First-principles data

crystal  space group  measured  theory  mean atomic volume [A^3/atom]
Be3Mn  I4/mmm, No. 139  -  DFT-r2SCAN  8.4
W3GeSi5  P-4m2, No. 115  -  DFT-r2SCAN  13.7
V2ZnSn2  C2/m  -  DFT-r2SCAN  20.5
Bi2Ni3S2  Pmmn, No. 59  Bi2Ni3S2 (C2/m): volume = 18.28 Å³/atom (diffraction)  r2SCAN+rVV10  17.9
Zr3TiO6  R3  -  DFT-r2SCAN  12.3
RuIrTeO6  P312  -  r2SCAN+rVV10  10.8
CrSmS3  Pnma, No. 62  -  DFT-r2SCAN  18.8
Al3Ni2Mn  P-3m1, No. 164  -  DFT-r2SCAN  12.6
Ti2Pt3Ag  Pmm2  -  DFT-r2SCAN  15.9
LuSc3Mo2N6  C222  -  DFT-r2SCAN  11.1
CaCO3·5H2O  Cc, No. 9  -  r2SCAN+rVV10  8.9
Ti9Sn2Si2C6  R-3m  -  DFT-r2SCAN  13.5